DFT results

1. strontium tellurate [C2/c, #15], (001) facet, 6.2 Å film: HSE06 electron affinity χ 4.46 eV
2. GaZnMg [P-6m2, #187], (11-20) facet, 10.8 Å film: r2SCAN mean distance to the closest neighbouring atom 2.661 Å, slab thickness d between the centres of the outermost atoms 9.084 Å, minimum distance between any two atoms 2.495 Å
3. Al₅CuTi₆ [Cmmm, #65]: HSE06 density of states N(E) averaged over approximately EF ± 0.4 eV 0.630 states/eV per atom
4. Ir₄Ta₃ZrSi₄ [Pm, #6], neutral missing tantalum atom (next to 6 Ir, 5 Si, 2 Ta and 2 Zr), 24-atom cell: vdW-DF3-opt1 density of states N(E) averaged over approximately EF ± 0.4 eV 0.520 states/eV per atom
5. Heusler Co₂FeGe [Fm-3m, #225], molybdenum dopant on a germanium site, 1 in 8: r2SCAN cell parameter a 5.733 Å, average distance from the impurity site to the 8 nearest atoms 2.494 Å, change in average atomic volume 1.573 %
6. Co3Pd2CuSe8 [R3m]: optB86b-vdW density of states N(E) averaged over approximately EF ± 0.4 eV 0.488 states/eV per atom
7. rock-salt titanium carbide [Fm-3m, #225], chromium dopant on a titanium site, 12.5% Cr: r2SCAN density of states N(E) averaged over approximately EF ± 0.4 eV 0.288 states/eV per atom, spin polarisation near the Fermi level 55.61 %, net spin magnetic moment per cell 2.084 μ_B, largest single-site spin moment (m_max) 1.765 μ_B
8. ordered Mg₀.₅Hg₀.₅S [Pmc2₁, #26]: r2SCAN+rVV10 (remark: doubtful: it includes the strain energy of another functional's geometry) formation energy from the elements -0.95 eV per atom
9. TaTi₂HfN₄ [Pmm2, #25]: mBEEF density of states N(E) averaged over approximately EF ± 0.4 eV 0.400 states/eV per atom
10. chalcopyrite CuBSe₂ [I-42d, #122]: PET-MAD-S 1.6 (machine-learned potential) atomic volume 16.9 Å^3/atom
11. MnSb₄Se₇ [C2/m, #12], neutral missing antimony atom (7-fold site), 36-atom cell: PBEsol (remark: not the ground state) net spin magnetic moment per cell 12 μ_B, largest single-site spin moment (m_max) 3.885 μ_B
12. Pt7Cu [Fm-3m], Au substituting for Pt (next to 12 Pt), 1 in 28: PBEsol density of states N(E) averaged over approximately EF ± 0.4 eV 1.141 states/eV per atom
13. InTa₄ [I4/m, #87], (001) facet, 6.9 Å film: r2SCAN-L (remark: doubtful: it includes the strain energy of another functional's geometry) surface formation energy 2.34 J/m2
14. Al₂ScLa [P4/mmm, #123], (110) facet, 7.5 Å film: r2SCAN+SOC density of states N(E) averaged over approximately EF ± 0.2 eV 1.000 states/eV per atom
15. Sr2IrCdIn [Cm]: PBEsol atomic volume 27.7 Å^3/atom
16. HgAsP [R3m, #160], (11-20) facet, 20.3 Å film: HSE06 (remark: doubtful: the cells may differ in a second way, such as a distortion that only some of them made, so their differences needn't come from the stated change) workfunction 4.92 eV
17. MoTaSe₄ [Pm, #6]: HSE12s density of states N(E) averaged over approximately EF ± 0.2 eV 0.381 states/eV per atom
18. CsCaMnCl6 [C2], (100) surface, 3.5 Å film: PBEsol+SOC largest single-site spin moment (m_max) 3.574 μ_B, largest absolute orbital contribution to an atom's magnetic moment 0.006 μ_B
19. AlIn₇P₆As₂ [R3m, #160]: r2SCAN cell parameter a 4.173 Å, cell parameter along the c axis 81.88 Å
20. Zn₄Pt₅Fe [P4/mmm, #123], (101) facet, 11.1 Å film: optB88-vdW magnetic moment 0.36 μ_B/atom
21. BaCaS2 [P63/mmc], (11-20) surface, 10.4 Å film: r2SCAN electron affinity χ 1.51 eV
22. Zr₈N₃O₂ [C2/m, #12], (110) facet, 5.5 Å film: vdW-DF3-opt2 workfunction 3.50 eV
23. Ir3Rh, (111) film, about 9 Å thick: HSE06 (remark: doubtful) density of states N(E) averaged over approximately EF ± 0.2 eV 0.835 states/eV per atom
24. AlTaY [P4/nmm, #129], neutral missing yttrium atom, 24-atom cell, from the pure elements: rev-vdW-DF2 formation enthalpy 3.42 eV
25. MnP-type molybdenum monoarsenide: HSE06 atomic volume 15.9 Å^3/atom
26. TiCsSe₂ [C2/c, #15]: r2SCAN formation energy from the elements -1.49 eV per atom
27. CoPdNi2 [P-6m2], (11-20) surface, 6.4 Å film: SevenNet-0 (machine-learned potential) surface formation energy 1.72 J/m2
28. TiMo2Al [F-43m], Ga substituting for Al, 1 in 16: r2SCAN+rVV10 density of states N(E) averaged over approximately EF ± 0.4 eV 0.856 states/eV per atom
29. FeCo3 [P-3m1]: MEAM (force field) lowest zone-center optical phonon frequency (negative if imaginary) 51.36 1/cm
30. Pt₄AlMg₇ [C2, #5], middle pair: CHGNet 0.3.0 (machine-learned potential) (remark: doubtful: the cell, or its vacuum, may be too small for this result) energy change ΔE on forming the pair from isolated defects 0.025 eV
31. TcCs₂F₆ [P-3m1, #164]: r2SCAN atomic volume 18.7 Å^3/atom; vs measured: volume = 18.66 Å³/atom (200 K, diffraction)
32. AgPt₇ [Fm-3m, #225], neutral missing platinum atom (next to 12 Pt), 32-atom cell: TM density of states N(E) averaged over approximately EF ± 0.4 eV 1.133 states/eV per atom